Experiment gives BaCd2P2 (P-3m1) a band gap of 1.46 eV (powder, photoluminescence).
Q: What does an optimally tuned hybrid with spin-orbit coupling give for BaCd2P2 [P-3m1]?
A: The calculated band gap is 1.4 eV.

Q: What does hybrid DFT (HSE06) give for AlCaGaO4 [P1]?
A: The calculated band gap is 5.3 eV.

Q: What does hybrid DFT (HSE06) give for S2SeSn3 [Pnma]?
A: The calculated band gap is 1.3 eV.

Task: estimate the hybrid DFT (HSE06) result for ClNNa2O3 [P2/c].
Answer: calculated band gap 5.2 eV

Task: estimate the an optimally tuned hybrid with spin-orbit coupling result for GaSbO4 (gallium antimonate) [P2/c].
Answer: calculated band gap 4.2 eV

Task: estimate the r²SCAN+rVV10 result for BiRhSc [F-43m].
Answer: calculated band gap 0.0 eV

Measurements on InSe (γ, R3m) find a band gap of 1.25 eV (single crystal, 298 K, PL peak energy, exfoliated multilayer flake about 20 nm thick, photoluminescence).
Q: What does hybrid DFT (HSE06) give for InSe [C2/m]?
A: The calculated band gap is 1.4 eV.

Q: What does r²SCAN+rVV10 give for Br5Ge2I2Rb3 [Fmm2]?
A: The calculated band gap is 1.3 eV.

Q: What does r²SCAN+D4 give for F3GaH4N [Fm-3m]?
A: The calculated band gap is 4.3 eV.

Q: What does DFT (r2SCAN) give for Au4Sr5 [P2_1/c]?
A: The calculated band gap is 0.0 eV.

Q: What does hybrid DFT (HSE06) give for Br2InK [P4/mmm]?
A: The calculated band gap is 1.9 eV.

Task: estimate the hybrid DFT (HSE06) result for CsCl-type KH [Pm-3m].
Answer: calculated band gap 3.2 eV

In the lab, TlSbS2 (P-1) shows a band gap of 1.54 eV (300 K, indirect, electroabsorption).
Q: What does hybrid DFT (HSE06) give for TlSbS2 (thallium antimony sulfide) [C2/c]?
A: The calculated band gap is 1.9 eV.

Q: What does DFT (r2SCAN) give for Lu2O2Te [P-3m1]?
A: The calculated band gap is 0.7 eV.

Q: What does DFT (r2SCAN) give for CaMg2Sb2 [P-3m1]?
A: The calculated band gap is 1.2 eV.

Task: estimate the DFT (r2SCAN) result for HoRh2Si2 [I4/mmm] (remark: 4f levels left out).
Answer: calculated band gap 0.0 eV

Task: estimate the DFT (r2SCAN) result for LuRh4Sc5 [P4/mmm].
Answer: calculated band gap 0.0 eV

Q: What does DFT (r2SCAN) give for dhcp FeH [P63/mmc]?
A: The calculated band gap is 0.0 eV.

Task: estimate the HSE06 with spin-orbit coupling result for BiInLi2S4 [P2/c].
Answer: calculated band gap 1.3 eV

Task: estimate the hybrid DFT (HSE06) result for RbScW2O8 (rubidium scandium double tungstate) [P-3m1].
Answer: calculated band gap 5.8 eV

Task: estimate the hybrid DFT (HSE06) result for Bi2Ga2Te5 [P-3m1].
Answer: calculated band gap 0.8 eV

Q: What does DD-r²SCANH give for Mg3NO3Sc [P4/mmm]?
A: The calculated band gap is 2.8 eV.

Measurements on Ag2Mo2O7 (P-1) find a band gap of 2.63 eV (diffuse reflectance).
Q: What does DD-RSH-CAM with spin-orbit coupling give for Ag2Mo2O7 [P-1]?
A: The calculated band gap is 4.0 eV.

Q: What does GW (G0W0 from r²SCAN) give for NbCl4 [C2/m] (start: r²SCAN)?
A: The calculated band gap is 2.6 eV.

Task: estimate the r²SCAN+rVV10 result for InGeF6 [R-3].
Answer: calculated band gap 1.8 eV

Task: estimate the hybrid DFT (HSE06) result for AsIMg2 [R-3m].
Answer: calculated band gap 2.7 eV

Task: estimate the hybrid DFT (HSE06) result for N2OSrU [P4/mmm].
Answer: calculated band gap 1.6 eV

Task: estimate the hybrid DFT (HSE06) result for GeNNaSe [Pca2_1].
Answer: calculated band gap 2.4 eV

When In2Ge2O7 (C2/m) is measured, the band gap is 4.43 eV.
Q: What does r²SCAN+rVV10 give for thortveitite-type indium germanate?
A: The calculated band gap is 2.8 eV.

Q: What does vdW-DF3-opt2 give for AgBr2I2 [R-3m]?
A: The calculated band gap is 0.0 eV.

Task: estimate the r²SCAN+rVV10 result for NbScTe2 [P6_3/mmc] (no spin).
Answer: calculated band gap 0.0 eV

As measured, Li2O2 (P63/mmc) has an optical gap of 3.0 eV (powder, 295 K, UV/Vis diffuse reflectance).
Q: What does hybrid DFT (HSE06) give for hexagonal Li2O2 [P63/mmc]?
A: The calculated band gap is 4.5 eV.